First-principles data

formula; space group; case; theory; remark; heat of formation [eV per atom]; expt.
Cd2Si2P3As; #5; -; OFR2; doubtful: it includes the strain energy of another functional's geometry; -0.21; -
Sc-Mn-Cd compound Sc2Mn3Cd4; #69; -; HSE06; -; -0.08; -
Ca-Ag compound Ca5Ag; #123; -; r2SCAN; -; -0.09; -
MoZn3; Pm-3m; -; HSE06; doubtful: it includes the strain energy of another functional's geometry; -0.04; -
YSc4Hf; Amm2; -; HSE06; doubtful: it includes the strain energy of another functional's geometry; 0.05; -
Sr-Mg-Zn compound SrMg2Zn2; #139; -; PET-MAD-S 1.6 (machine-learned potential); -; -0.21; -
Pt2Co4NiAl7; Pm; -; TPSS; doubtful: it includes the strain energy of another functional's geometry; -0.70; -
Pt-Cu-Al compound Pt4Cu3Al; #12; -; r2SCAN; -; -0.48; -
Hf2TaGe6; C222; -; PET-OMAD-S (machine-learned potential); -; -0.46; -
Fe-Pt-Pd compound Fe4Pt3Pd2; #12; -; TM; doubtful: it includes the strain energy of another functional's geometry; -0.14; -
lanthanum sulfide; #12; -; PBEsol; -; -2.10; La2S3 (phase not stated): formation enthalpy -1284 kJ/mol, or -2.662 eV/atom (298 K)
potassium lithium copper bromide KLiCu2Br4; #23; -; r2SCAN; -; -1.18; -
galaxite (manganese aluminate); -; -; r2SCAN; "not the ground state; doubtful: two programs disagree under PBEsol"; -2.99; formation enthalpy -2100 kJ/mol (298 K, thermochemical tables)
Sr-Zn-Al compound Sr2ZnAl3; #8; -; PBEsol; -; -0.26; -
Cu4MoSO10; #8; -; r2SCAN; -; -1.22; -
silver lanthanum molybdate; #82; -; SCAN+rVV10; doubtful: it includes the strain energy of another functional's geometry; -2.43; -
NbWS2Te2; Cm; sheet, 1 layer; HSE06+D3(BJ); doubtful: it includes the strain energy of another functional's geometry; -0.53; -
barium indium bismuth antimonide Ba3In2Bi3Sb; #8; -; MACE-MPA-0 (machine-learned potential); -; -0.67; -
Ag2RhI6; R-3; -; r2SCAN+SOC; doubtful: it includes the strain energy of another functional's geometry; -0.42; -
Ga5AlPNAs4; #8; -; HSE06; doubtful: it includes the strain energy of another functional's geometry; -0.38; -
Mg-In-Sn compound Mg7InSn2; #139; -; r2SCAN+D3(BJ); -; -0.16; -
Zn4SnSi3P8; #5; -; HSE06; -; -0.33; -
La2PdZn; P21/m; -; r2SCAN+SOC; doubtful: it includes the strain energy of another functional's geometry; -0.56; -
Y-Ru-Sn compound YRuSn3; #107; -; r2SCAN; -; -0.32; -
Ti-Pt-Ga compound TiPt2Ga; #194; -; PET-OMat-S (machine-learned potential); -; -0.81; -
CsRbPuO2Br4; Cm; -; r2SCAN; doubtful: it includes the strain energy of another functional's geometry; -2.17; -
TaSeS; #6; -; rev-vdW-DF2; -; -1.00; -
PtNb2Te6; C2/m; -; r2SCAN+rVV10; -; -0.47; -
Hf2CN; #141; -; r2SCAN; -; -1.60; -
Ta-W compound Ta5W3; #155; -; PET-OMAD-S (machine-learned potential); -; 0.04; -
hafnium manganese oxide Hf2MnO3; #190; -; r2SCAN+rVV10; -; -2.49; -
Ti-V-Mo-Co compound TiVMoCo; #216; -; r2SCAN; -; -0.17; -